DFT results

Li₆NBr₃ (Fm3̄m) by rSCAN → cell volume per atom 17.9 Å3/atom; vs observed: volume 17.59 Å³/atom (diffraction)
Mg₂SiO₄ (P3̄m1), +1.5% biaxial strain parallel to (101̄0) by GGA-PBEsol → cell volume per atom 10.7 Å3/atom; vs observed: unstrained Mg2SiO4 (Pnma): volume 10.33 Å³/atom (298 K, diffraction)
ZnPdPtCo (Pmm2), +1% biaxial strain parallel to (100) by SevenNet-l3i5 (machine-learned potential) → cell volume per atom 14.4 Å3/atom
GaAlSb2 (P3m1) by GGA-PBE → cell volume per atom 30.3 Å3/atom
SrCaZr2O6 (P4/mmm) by DFT-LDA → cell volume per atom 13.6 Å3/atom
AlGa₅InSb₇ (R3m), +0.8% biaxial strain parallel to (101̄0) by PET-MAD-S 1.6 (machine-learned potential) → cell volume per atom 30.2 Å3/atom
LaYO3 (P3m1), -1.2% uniaxial strain along [1-100] by SevenNet-0 (machine-learned potential) → cell volume per atom 15.3 Å3/atom
Al₈Pd₄Th (I4/mmm) by GGA-PBEsol → cell volume per atom 16.2 Å3/atom
GaIn₂P₂As (P3m1) by GFN1-xTB (tight binding) → cell volume per atom 25.2 Å3/atom
Zn₃Be₂Se₂Te₃ (R3m) by PET-OMAD-S (machine-learned potential) → cell volume per atom 23.4 Å3/atom
Fe₂Mo₂NbSc (Imm2), ε_[010] = +0.5%, uniaxial by GGA-PBEsol → cell volume per atom 14.9 Å3/atom
Mn2FeZnC (P4/mmm), +0.8% uniaxial strain along [001] by GGA-PBE → cell volume per atom 11.3 Å3/atom
Co2SSb2O (Pm), -1.5% biaxial strain in the (010) plane by PET-OMAD-S (machine-learned potential) → cell volume per atom 14.9 Å3/atom
NbW2C3 (P63/mmc) by PW91 → cell volume per atom 12.4 Å3/atom
Sn₂CuPd (Pnnm) by SevenNet-0 (machine-learned potential) → cell volume per atom 20.1 Å3/atom
In2GaAlP4 (Pm) by PET-OMat-S (machine-learned potential) → cell volume per atom 23.5 Å3/atom
Al₆Ti₂Ta (C222) by r²SCAN → cell volume per atom 16.6 Å3/atom
rock-salt ZnS (Fm-3m) by GGA-PBEsol → cell volume per atom 15.8 Å3/atom; vs observed: ZnS (16-layer polytype, P63mc): volume 19.78 Å³/atom (diffraction)
HfZrO4 (P-4m2), +1.6% biaxial strain in the (001) plane by GGA-PBEsol → cell volume per atom 11.2 Å3/atom
Ag₂Mg (Cmcm), at 8 GPa by EAM (force field) → cell volume per atom 17.2 Å3/atom
rhombohedral AgBiSe2 (R-3m) by revPBE+D3(BJ) → cell volume per atom 23.6 Å3/atom; vs observed: volume 24.77 Å³/atom (diffraction)
wurtzite InAs (P63mc) by GFN1-xTB (tight binding) → cell volume per atom 28.1 Å3/atom; vs observed: InAs (F-43m): volume 27.79 Å³/atom (diffraction)
Ru₃PtSiGe₃ (Pm) by SevenNet-l3i5 (machine-learned potential) → cell volume per atom 15.1 Å3/atom
ordered HgSe₀.₅Te₀.₅ (P4̄m2) by PBE+U → cell volume per atom 33.8 Å3/atom
CoFe₃ (Pm3̄m) by EAM (force field) → cell volume per atom 11.6 Å3/atom
Nb3ZrO8 (Cmmm), +1.2% biaxial strain in the (010) plane by GGA-PBEsol → cell volume per atom 10.4 Å3/atom
CuAuSb (P4/nmm) by GGA-PBEsol → cell volume per atom 18.4 Å3/atom
hexagonal InNi₂ (P6₃/mmc) by DFT-LDA → cell volume per atom 13.1 Å3/atom; vs observed: volume 13.56 Å³/atom (diffraction)
NiCoPd₂O₄ (P2/m), ε_[001] = -1.5%, uniaxial by GGA-PBEsol → cell volume per atom 10.2 Å3/atom
ordered PbGeSe₁.₅Te₁.₅ (Cm), -3% biaxial strain parallel to (001) by DFT-LDA → cell volume per atom 25.9 Å3/atom
Zr₂La₂O₇ pyrochlore by GGA-PBE → cell volume per atom 14.5 Å3/atom; vs observed: volume 14.35 Å³/atom (diffraction)
β-GaN by GFN1-xTB (tight binding) → cell volume per atom 12.9 Å3/atom; vs observed: GaN (P63mc): volume 11.52 Å³/atom (diffraction)